Simulation summary

BeZn2S3 (Imm2)
functional: HSE06
calculated VBM–CBM gap: 4.13 eV

Cu2Ga2SO3 (Cm)
functional: LC-ωPBE
calculated VBM–CBM gap: 6.54 eV

Pd2AgSn2 (P-3m1)
functional: PBEsol
calculated VBM–CBM gap: 0.00 eV

cubic perovskite rubidium magnesium chloride
functional: HSE06
calculated VBM–CBM gap: 5.69 eV

TaNb2C3 (P-6m2), in the unit cell of TaMo2C3
functional: HSE06
calculated VBM–CBM gap: 0.00 eV

rhombohedral bismuth ferrite (R3c)
functional: HSE06
calculated VBM–CBM gap: 3.51 eV

alpha-silicon nitride, shear strain of +2.25% between the [0001] and [11-20] directions
functional: CAM-B3LYP
calculated VBM–CBM gap: 9.46 eV
observed: unstrained Si3N4 (P31c): optical gap 5.6 eV (powder, diffuse reflectance edge)

TaMo2S5Se (P3m1)
functional: HSE06+D3(BJ)
calculated VBM–CBM gap: 0.00 eV

Sr2Ca2Cd2P2BiSb (Cm), on the lattice of Sr2Ca2Mg2P2BiSb
functional: HSE06
calculated VBM–CBM gap: 0.93 eV

MoPd2 (Cmcm)
functional: HISS
calculated VBM–CBM gap: 0.00 eV

H-phase Ti2AlN
functional: MS-B86bl
calculated VBM–CBM gap: 0.00 eV
observed: band gap 0 eV (MAX phase, a metal, no gap)

Na2CdSiSeTe3 (Cm)
functional: r2SCAN0+SOC
calculated VBM–CBM gap: 2.16 eV

Ca2AsPS6 (R3)
functional: SG4
calculated VBM–CBM gap: 2.39 eV

BaCaAu2Ag2 (C2/m)
functional: BEEF-vdW
calculated VBM–CBM gap: 0.00 eV

WPdPt (Cmcm), +3.6% biaxial strain in the (100) plane
functional: HSE06
calculated VBM–CBM gap: 0.00 eV

Ge2ZnS2Te (P3m1)
functional: HSE06
calculated VBM–CBM gap: 0.00 eV